DFT results

At the HSE06 hybrid DFT level, BiSbTe [Pnma, no. 62] shows a calculated least direct gap of 0.08 eV and a calculated band gap with spin-orbit coupling of 0.00 eV.

At the r2SCAN meta-GGA level, VPd8Pt2 [C2/m, no. 12] shows a calculated band gap with spin-orbit coupling of 0.00 eV.

According to r2SCAN meta-GGA, Na2In2TeS6 [C2/m] has an electron mass (at 8° from a) of 0.41 m_e, an electron mass (along b) of 0.82 m_e and an electron mass (at 8° from the normal to the ab plane) of 1.3 m_e.

According to r2SCAN meta-GGA, Ac3MgAlS7 [P63] has a formation energy of -2.19 eV per atom.

At the r2SCAN+U level, Li2Ni3GaO8 [C2/m, no. 12] shows an electron effective mass of 0.96 electron masses.

At the r2SCAN meta-GGA level, HfCo2Ni [P4/mmm, no. 123] shows a quadrupole coupling size (Co) of 32.6 MHz, a highest NQR line (Co) of 6.97 MHz, a field gradient Vzz (Ni) of -2.66 ×10²¹ V/m², a field gradient's asymmetry (Ni) of 0.00, a quadrupole coupling size (Ni) of 10.4 MHz and a highest NQR line (Ni) of 5.22 MHz.

According to r2SCAN meta-GGA, Sc6Pt5Ag [Immm] has a calculated band gap with spin-orbit coupling of 0.00 eV.

According to HSE06 hybrid DFT, Li2Ni5O10 [C2/m, no. 12] has a sizes of the largest moments within atomic spheres (Ni) of 0.87 μB and a sizes of the largest moments within atomic spheres (O) of 0.10 μB.

According to r2SCAN+rVV10, BaAu2SiS4 [I222, no. 23] has a distance to the next valence band of 1.10 eV.

Measurements on BaCuSi2O6 (I41/acd) find a volume of 13.86 Å³/atom (diffraction). At the r2SCAN meta-GGA level, Han purple (BaCuSi2O6) [I41/acd, no. 142] shows a volume of 14.0 Å³ per atom.

According to r2SCAN+U, CoPtSbO6 [P-31c] has a states at the Fermi level per eV per atom of its element (Co 3d) of 0.43, a states at the Fermi level per eV per atom of its element (Pt 5d) of 0.68, a states at the Fermi level per eV per atom of its element (Sb 5s) of 0.008, a states at the Fermi level per eV per atom of its element (Sb 5p) of 0.019 and a states at the Fermi level per eV per atom of its element (O 2p) of 0.31.

At the r2SCAN meta-GGA level, Fr2AgF4 [Cmce, no. 64] shows an electrons per atom (filled shells, Ag 4d) of 9.3, a band centre from the valence band top (filled shells, Ag 4d) of -2.80 eV, an electrons per atom (filled shells, F 2p) of 5.7 and a band centre from the valence band top (filled shells, F 2p) of -2.98 eV.